Compound & Space group & System & Method & Result & experiment \\
\hline
CdI2-type zirconium(IV) telluride & - & - & PBE & ΔH_f -0.9 eV atom⁻¹ & formation enthalpy = -294.1 kJ/mol (powder, 298.15 K, fluorine combustion calorimetry) \\
AcNiGe2 & Cmcm & (061) surface, no spin & r2SCAN & surface energy γ 0.8 J m-2 & - \\
Σ5(310) Al boundary containing Co and Y solutes & - & - & PBE & grain boundary energy per unit area -0.875 J m-2; interface separation work (W_sep) 2.06 J m-2; mean solute segregation energy -1.07 eV per solute; segregation energy of the least strongly bound solute atom -0.738 eV & - \\
GdCo2Ge2 & I4/mmm & (001) surface & RPBE & adsorption energy of CH₃ calculated with the RPBE functional 0.68 eV; DFT-RPBE adsorption energy E_ads of C 3.02 eV; ΔE_C* − ΔE_CH₃* from RPBE 2.34 eV & - \\
CuI–CuBr mixed crystal with 20% CuBr and Li impurities at a density of 10^16 cm⁻³ (growth conditions: 270 °C, anion share 1) & - & - & HSE (33% exact exchange) defect energies in mass action & log₁₀ of the hole density in cm⁻³ 20.60; log10 of the compensating charge concentration in cm⁻³ 12.02 & - \\
copper antimony ditelluride & P6₃mc & - & r²SCAN+rVV10 & magnetic moment per atom 0.0 μ_B/atom & - \\
SrPbB₂O₆ & R3̄ & (101̄4) surface & HSE06, with the vacuum from r²SCAN+rVV10 & HSE06 depth of the valence band maximum below the vacuum level 7.53 eV; EA (HSE06) 3.87 eV & - \\
ScCdCsTe₃ & Cmcm & - & r²SCAN+rVV10 & magnetic moment per atom 0.0 μ_B/atom & - \\